We ran PET-OMat-S (machine-learned potential) on CuAgCl₂ (P3m1, trigonal) (+2.4% biaxial strain in the (0001) plane, other dimensions held) (remark: without LO-TO splitting) and found that its highest-frequency Γ mode without LO–TO splitting is 213 cm⁻¹.
When ZrGeSi₂O₈ (Cmm2, orthorhombic) is calculated with SevenNet-0+D3(BJ) (machine-learned potential) (remark: without LO-TO splitting), the highest-frequency Γ mode without LO–TO splitting is 879 cm⁻¹.
When ordered Mg₀.₅Cd₀.₂₅Zn₀.₂₅O (P3m1, trigonal) (-2% biaxial strain in the (11-20) plane) is calculated with PET-OMat-S (machine-learned potential), the average volume per atom is 13.2 Å^3/atom.
We ran DFT (PBE) on ordered CdS₀.₅Te₀.₅ (P4̄m2, tetragonal) (+1.5% biaxial strain in the (110) plane) and found that its lattice parameter a is 4.435 angstrom, its unit-cell parameter c is 6.346 angstrom, its theoretical density is 5.119 g/cc, its mean nearest-neighbor separation is 2.678 angstrom, its min. S–1NN distance is 2.626 angstrom and its first-shell S bond distance (max.) is 2.626 angstrom.
When Zn8S5Se3 (P3m1) is calculated with DFT (r2SCAN), the average volume per atom is 20.7 Å^3/atom.
When Ag₃Li (I4/mmm, tetragonal) is calculated with DFT (r2SCAN), the average volume per atom is 16.5 Å^3/atom.
We ran DFT (PBE) on ordered In₀.₇₅Ga₀.₂₅P (P4̄3m, cubic) (-1% uniaxial strain along [110]) and found that its average volume per atom is 24.8 Å^3/atom.
When LiCl (NaCl structure, Fm-3m) is measured, the band gap is 9.4 eV. When LiCl (P63mc) is calculated with GW (G0W0 from PBE), the calculated E_gap is 8.79 eV.
When ReMoW₂S₈ (P3m1, trigonal) (-0.8% biaxial strain in the (11-20) plane) is calculated with PBE+D3(BJ), the lattice parameter a is 3.131 angstrom, the unit-cell parameter c is 23.86 angstrom, the theoretical density is 7.395 g/cc, the mean nearest-neighbor separation is 2.396 angstrom, the min. Re–1NN distance is 2.390 angstrom and the first-shell Re bond distance (max.) is 2.399 angstrom.
We ran DFT (PBEsol) on anatase-type SnO2 (I41/amd) (-4.5% biaxial strain in the (100) plane, other dimensions held) (remark: doubtful) and found that its hole effective mass mh* harmonically averaged over directions is 2.365 m₀.
When ZnPdLa₄O₈ (C2/m, monoclinic) is calculated with MACE-MPA-0 (machine-learned potential) (remark: without LO-TO splitting), the highest-frequency Γ mode without LO–TO splitting is 712 cm⁻¹.
Experimentally, unstrained KTaO3 (Pm-3m) has a highest zone-centre phonon of 546 cm⁻¹ (single crystal, 300 K, hyper-Raman scattering). When cubic perovskite potassium tantalate (+2% biaxial strain in the (001) plane, other dimensions held) is calculated with SevenNet-l3i5 (machine-learned potential) (remark: without LO-TO splitting), the highest-frequency Γ mode without LO–TO splitting is 495 cm⁻¹.
We ran DFT (LDA) on lithium metathioborate (R3m, rhombohedral) and found that its calculated E_gap is 0.93 eV.
When YInN2 (R-3m) is calculated with DFT (PBEsol), the lowest ω_opt(Γ) (< 0 if imaginary) is 108.2 cm⁻¹.
We ran rVV10 on 1T-vanadium diselenide and found that its density of states N(E) averaged over approximately EF ± 0.2 eV is 0.533 states/eV per atom, its avg. Fermi velocity vF is 2.812 10⁵ m/s, its spin polarisation of the electronic states near the Fermi level is 7.64 % and its max. atomic spin moment ms is 0.790 Bohr magnetons.
When ordered GeS₀.₅Te₀.₅ (Pm, monoclinic) (-0.8% biaxial strain in the (001) plane) is calculated with DFT (LDA), the average volume per atom is 23.1 Å^3/atom.
We ran DFT (r2SCAN) on Co₂PdFe (I4/mmm, tetragonal) (+2.4% biaxial strain in the (001) plane) and found that its magnetization M is 1.78 μB/atom.
We ran PET-OMAD-S (machine-learned potential) on Hf₇TaSi₈ (Pmmm, orthorhombic) (remark: without LO-TO splitting) and found that its highest-frequency Γ mode without LO–TO splitting is 348 cm⁻¹.
When K2TaNbO6 (Fm-3m) is calculated with MACE-MPA-0 (machine-learned potential), the average volume per atom is 13.2 Å^3/atom.
We ran PBEsol+D3(BJ) on MgAg2Al (Fm-3m) (on the lattice of MgAg2Cd) and found that its density of states N(E) averaged over approximately EF ± 0.2 eV is 0.211 states/eV per atom and its avg. Fermi velocity vF is 13.04 10⁵ m/s.
We ran DFT (PBEsol) on ordered Hf₀.₅Zr₀.₅ (Cm, monoclinic) (on the lattice of HfTi) and found that its mean nearest-neighbor separation is 2.957 angstrom and its average distance from the Zr site to its 12 nearest neighbors is 3.010 angstrom.
In experiments on SiC (P63mc), the bulk modulus is 220 GPa (4H, 300 K). We ran GFN1-xTB (tight binding) on 4H-silicon carbide (P6₃mc, hexagonal) and found that its bulk elastic modulus is 204 GPa.
When InB₇P₈ (Pmm2, orthorhombic) is calculated with SCAN (remark: doubtful: it includes the strain energy of another functional's geometry), the E_form is 0.23 eV atom⁻¹.
We ran DFT (PBEsol) on Mn2OS (R-3m) (no spin) and found that its theoretical density is 6.884 g/cc and its mean nearest-neighbor separation is 2.125 angstrom.